Computed values

Task: estimate the MACE-MPA-0 (machine-learned potential) result for Ba₂PrRuO₆ (space group P4/mmm, tetragonal) (+1.5% uniaxial strain along [100]).
Answer: atomic volume 16.5 A^3/atom

Experimentally, TaGe2 (P6222) has a volume of 15.79 Å³/atom (diffraction).
Task: estimate the PBEsol result for C40 TaGe₂.
Answer: atomic volume 15.8 A^3/atom